Computed values

compound	space group	case	functional	volume [Å³ per atom]	measured
double perovskite Ba₂CoMoO₆	-	(001) biaxial strain, ε = +2%	SevenNet-l3i5 (machine-learned potential)	14.0	unstrained Ba2CoMoO6 (Fm-3m): volume = 13.22 Å³/atom (diffraction)
rhombohedral C₂SiTa	R3m, #160	-	PBEsol	12.2	-
monoclinic HfS₄V	P2₁/m, #11	-	r²SCAN	18.4	-
chalcopyrite GeP₂Zn	-	-	LDA	19.2	volume = 20.05 Å³/atom (diffraction)
tetragonal GaPt₆Sb	P4/mmm, #123	-	r²SCAN	15.8	-
ZrTi4N5	I4/m	-	AM05	9.8	-
cubic Co	Fm-3m, #225	-	PBE	10.9	volume = 11.13 Å³/atom (291 K, diffraction)
Ga2AlB2N5	Imm2	-1.2% biaxial strain in the (001) plane	rVV10	9.0	-
ZnO	F-43m	-	Tersoff (force field)	11.8	ZnO (P63mc): volume = 11.90 Å³/atom (293 K, diffraction)
D022 Pd₃V	-	(001) biaxial strain, ε = +2.4%	MEAM (force field)	14.7	unstrained Pd3V (I4/mmm): volume = 14.34 Å³/atom (diffraction)
monoclinic Al₂GaSb₃	Cc, #9	-	PBEsol	29.1	-
monoclinic MoP₄Ta₂V	Pm, #6	+2% [010] uniaxial strain	PET-OMAD-S (machine-learned potential)	14.9	-